First-principles data

Within SevenNet-l3i5 (machine-learned potential), GaAlO$_3$ (Cm, no. 8) (+1.5% isotropic strain within the (001) plane) is found to have a mean atomic volume of 11 Å³/atom. Cu2O (Pn-3m) (at 9 GPa) was studied in PBEsol+D3(BJ), where its mean atomic volume equals 12 Å³/atom. As measured, Cu2O (Pn-3m) at ambient pressure has a volume of 12.96 Å³/atom (diffraction). TiNbCGe (R3m) was studied in PET-MAD-S 1.6 (machine-learned potential), where its mean atomic volume equals 14 Å³/atom. Within PET-OMat-S+D3(BJ) (machine-learned potential), alpha-quartz SiO2 (P3221) (-1% biaxial strain in the (0001) plane) is found to have a mean atomic volume of 12 Å³/atom. In experiments on unstrained SiO2 (P3221), the volume is 12.56 Å³/atom (diffraction). Ag$_3$Ni$_3$Sn$_2$ (P$\bar{4}$m2, no. 115) was studied in PBEsol, where its mean atomic volume equals 15 Å³/atom. V$_2$HfCN$_2$ (P3m1, no. 156) was studied in PBEsol, where its mean atomic volume equals 10 Å³/atom. Zn$_5$S$_3$SeTe (Imm2, no. 44) was studied in WC, where its mean atomic volume equals 21 Å³/atom. Gd2GeSi (Amm2) was studied in PBEsol, where its mean atomic volume equals 22 Å³/atom.